Computed values

AgSeO4 in C2/c by r²SCAN (remark: without scattering by spins) → r2SCAN-BTE κl ∥ a at room temperature 3.82 W/(m·K), b-axis κl at room temperature obtained by solving the BTE with the r²SCAN functional 1.16 W/(m·K), c-axis κ_lat at room temperature from first-principles Boltzmann transport (r²SCAN) 3.77 W/(m·K), average LTC at room temperature excluding isotope scattering, from r2SCAN Boltzmann transport calculations 2.87 W/(m·K), largest eigenvalue of κ_lat (r2SCAN, phonon BTE, T = 300 K) 4.46 W/(m·K)
tetragonal Al₂MgTe₄ in I4̄ by r²SCAN → r2SCAN-BTE κl ∥ a at room temperature 4.92 W/(m·K), b-axis κl at room temperature obtained by solving the BTE with the r²SCAN functional 4.92 W/(m·K), c-axis κ_lat at room temperature from first-principles Boltzmann transport (r²SCAN) 6.53 W/(m·K), phonon mean free path at 50% cumulative lattice thermal conductivity at room temperature (BTE, r2SCAN) 82.2 nm, average LTC at room temperature excluding isotope scattering, from r2SCAN Boltzmann transport calculations 5.64 W/(m·K), r2SCAN BTE 4ph share of heat-carrying phonon scattering at room temperature 8.8 %
IrSb2 in P21/c by r²SCAN+rVV10 → r2SCAN-BTE κl ∥ a at room temperature 19.13 W/(m·K), b-axis κl at room temperature obtained by solving the BTE with the r²SCAN functional 21.00 W/(m·K), c-axis κ_lat at room temperature from first-principles Boltzmann transport (r²SCAN) 21.01 W/(m·K), phonon mean free path at 50% cumulative lattice thermal conductivity at room temperature (BTE, r2SCAN) 107.9 nm, average LTC at room temperature excluding isotope scattering, from r2SCAN Boltzmann transport calculations 20.01 W/(m·K), r2SCAN BTE 4ph share of heat-carrying phonon scattering at room temperature 3.4 %
pyrite-type CdS₂ by r²SCAN → r2SCAN-BTE κl ∥ a at room temperature 2.84 W/(m·K), b-axis κl at room temperature obtained by solving the BTE with the r²SCAN functional 2.84 W/(m·K), c-axis κ_lat at room temperature from first-principles Boltzmann transport (r²SCAN) 2.84 W/(m·K), phonon mean free path at 50% cumulative lattice thermal conductivity at room temperature (BTE, r2SCAN) 43.0 nm, average LTC at room temperature excluding isotope scattering, from r2SCAN Boltzmann transport calculations 2.86 W/(m·K), r2SCAN BTE 4ph share of heat-carrying phonon scattering at room temperature 9.8 %
monoclinic AsS₂ in P2₁ by r²SCAN+rVV10 → r2SCAN-BTE κl ∥ a at room temperature 1.68 W/(m·K), b-axis κl at room temperature obtained by solving the BTE with the r²SCAN functional 1.21 W/(m·K), c-axis κ_lat at room temperature from first-principles Boltzmann transport (r²SCAN) 1.93 W/(m·K), phonon mean free path at 50% cumulative lattice thermal conductivity at room temperature (BTE, r2SCAN) 25.2 nm, average LTC at room temperature excluding isotope scattering, from r2SCAN Boltzmann transport calculations 1.69 W/(m·K), r2SCAN BTE 4ph share of heat-carrying phonon scattering at room temperature 6.2 %
Mg2Ga2S5 in P-3m1 by r²SCAN+rVV10 → r2SCAN-BTE κl ∥ a at room temperature 14.12 W/(m·K), b-axis κl at room temperature obtained by solving the BTE with the r²SCAN functional 14.12 W/(m·K), c-axis κ_lat at room temperature from first-principles Boltzmann transport (r²SCAN) 1.49 W/(m·K), phonon mean free path at 50% cumulative lattice thermal conductivity at room temperature (BTE, r2SCAN) 42.0 nm, average LTC at room temperature excluding isotope scattering, from r2SCAN Boltzmann transport calculations 10.16 W/(m·K), r2SCAN BTE 4ph share of heat-carrying phonon scattering at room temperature 7.2 %
chalcopyrite InLiTe₂ by r²SCAN+rVV10 → r2SCAN-BTE κl ∥ a at room temperature 3.99 W/(m·K), b-axis κl at room temperature obtained by solving the BTE with the r²SCAN functional 3.99 W/(m·K), c-axis κ_lat at room temperature from first-principles Boltzmann transport (r²SCAN) 5.30 W/(m·K), phonon mean free path at 50% cumulative lattice thermal conductivity at room temperature (BTE, r2SCAN) 112.6 nm, average LTC at room temperature excluding isotope scattering, from r2SCAN Boltzmann transport calculations 4.50 W/(m·K), r2SCAN BTE 4ph share of heat-carrying phonon scattering at room temperature 23.8 %
Ag2CdSiTe3Se in Cm by r²SCAN+rVV10 → r2SCAN-BTE κl ∥ a at room temperature 0.61 W/(m·K), b-axis κl at room temperature obtained by solving the BTE with the r²SCAN functional 0.59 W/(m·K), c-axis κ_lat at room temperature from first-principles Boltzmann transport (r²SCAN) 0.51 W/(m·K), phonon mean free path at 50% cumulative lattice thermal conductivity at room temperature (BTE, r2SCAN) 12.9 nm, average LTC at room temperature excluding isotope scattering, from r2SCAN Boltzmann transport calculations 0.55 W/(m·K), r2SCAN BTE 4ph share of heat-carrying phonon scattering at room temperature 28.5 %
TaNbO4 in C2/m by r²SCAN → r2SCAN-BTE κl ∥ a at room temperature 9.92 W/(m·K), b-axis κl at room temperature obtained by solving the BTE with the r²SCAN functional 14.79 W/(m·K), c-axis κ_lat at room temperature from first-principles Boltzmann transport (r²SCAN) 9.54 W/(m·K), phonon mean free path at 50% cumulative lattice thermal conductivity at room temperature (BTE, r2SCAN) 59.3 nm, average LTC at room temperature excluding isotope scattering, from r2SCAN Boltzmann transport calculations 11.30 W/(m·K), r2SCAN BTE 4ph share of heat-carrying phonon scattering at room temperature 4.5 %
monoclinic Al₂Se₃ in Cc by r²SCAN → r2SCAN-BTE κl ∥ a at room temperature 5.03 W/(m·K), b-axis κl at room temperature obtained by solving the BTE with the r²SCAN functional 4.23 W/(m·K), c-axis κ_lat at room temperature from first-principles Boltzmann transport (r²SCAN) 7.03 W/(m·K), phonon mean free path at 50% cumulative lattice thermal conductivity at room temperature (BTE, r2SCAN) 87.7 nm, average LTC at room temperature excluding isotope scattering, from r2SCAN Boltzmann transport calculations 5.40 W/(m·K), r2SCAN BTE 4ph share of heat-carrying phonon scattering at room temperature 11.4 %
Eu2GeS4 in P21 by r²SCAN (remark: without scattering by spins) → r2SCAN-BTE κl ∥ a at room temperature 1.29 W/(m·K), b-axis κl at room temperature obtained by solving the BTE with the r²SCAN functional 1.16 W/(m·K), c-axis κ_lat at room temperature from first-principles Boltzmann transport (r²SCAN) 1.45 W/(m·K), average LTC at room temperature excluding isotope scattering, from r2SCAN Boltzmann transport calculations 1.29 W/(m·K), largest eigenvalue of κ_lat (r2SCAN, phonon BTE, T = 300 K) 1.46 W/(m·K)
monoclinic LaLu₃S₆ in P2₁/m by r²SCAN → r2SCAN-BTE κl ∥ a at room temperature 2.45 W/(m·K), b-axis κl at room temperature obtained by solving the BTE with the r²SCAN functional 4.34 W/(m·K), c-axis κ_lat at room temperature from first-principles Boltzmann transport (r²SCAN) 3.33 W/(m·K), phonon mean free path at 50% cumulative lattice thermal conductivity at room temperature (BTE, r2SCAN) 38.3 nm, average LTC at room temperature excluding isotope scattering, from r2SCAN Boltzmann transport calculations 3.41 W/(m·K), r2SCAN BTE 4ph share of heat-carrying phonon scattering at room temperature 4.5 %
tetragonal AlCuMg₂Se₄ in I4̄2m by r²SCAN+rVV10 → r2SCAN-BTE κl ∥ a at room temperature 5.98 W/(m·K), b-axis κl at room temperature obtained by solving the BTE with the r²SCAN functional 5.98 W/(m·K), c-axis κ_lat at room temperature from first-principles Boltzmann transport (r²SCAN) 5.84 W/(m·K), phonon mean free path at 50% cumulative lattice thermal conductivity at room temperature (BTE, r2SCAN) 103.6 nm, average LTC at room temperature excluding isotope scattering, from r2SCAN Boltzmann transport calculations 6.05 W/(m·K), r2SCAN BTE 4ph share of heat-carrying phonon scattering at room temperature 18.0 %
triclinic BaGa₂S₆Si in P1 by r²SCAN → r2SCAN-BTE κl ∥ a at room temperature 1.03 W/(m·K), b-axis κl at room temperature obtained by solving the BTE with the r²SCAN functional 1.13 W/(m·K), c-axis κ_lat at room temperature from first-principles Boltzmann transport (r²SCAN) 1.03 W/(m·K), phonon mean free path at 50% cumulative lattice thermal conductivity at room temperature (BTE, r2SCAN) 19.7 nm, average LTC at room temperature excluding isotope scattering, from r2SCAN Boltzmann transport calculations 1.10 W/(m·K), r2SCAN BTE 4ph share of heat-carrying phonon scattering at room temperature 12.0 %
orthorhombic FeLa₃O₆ in Cmc2₁ by r²SCAN (remark: without scattering by spins) → r2SCAN-BTE κl ∥ a at room temperature 2.95 W/(m·K), b-axis κl at room temperature obtained by solving the BTE with the r²SCAN functional 2.47 W/(m·K), c-axis κ_lat at room temperature from first-principles Boltzmann transport (r²SCAN) 3.99 W/(m·K), average LTC at room temperature excluding isotope scattering, from r2SCAN Boltzmann transport calculations 3.14 W/(m·K), largest eigenvalue of κ_lat (r2SCAN, phonon BTE, T = 300 K) 3.99 W/(m·K)
orthorhombic CaTiO3 in Pnma by r²SCAN → r2SCAN-BTE κl ∥ a at room temperature 3.41 W/(m·K), b-axis κl at room temperature obtained by solving the BTE with the r²SCAN functional 3.03 W/(m·K), c-axis κ_lat at room temperature from first-principles Boltzmann transport (r²SCAN) 3.11 W/(m·K), phonon mean free path at 50% cumulative lattice thermal conductivity at room temperature (BTE, r2SCAN) 1.6 nm, average LTC at room temperature excluding isotope scattering, from r2SCAN Boltzmann transport calculations 3.20 W/(m·K), r2SCAN BTE 4ph share of heat-carrying phonon scattering at room temperature 20.7 %; vs measured: thermal conductivity 4.06 W/(m K) (polycrystal, 95.2% dense, 320 K, less the electrons' part, laser flash), thermal conductivity 4.7 W/(m K) (ceramic, 298 K, 2.2% porosity)